Calculations on scandium orthoniobate (ScNbO<sub>4</sub>) (space group Cmmm, no. 65) (+1.6% [100] uniaxial strain) with DSH yield a calculated E<sub>g</sub> (direct) of 4.356 eV. Experimentally, unstrained ScNbO4 (monoclinic wolframite-type, P2/c) has a band gap of 4.8 eV (powder, UV-vis diffuse reflectance).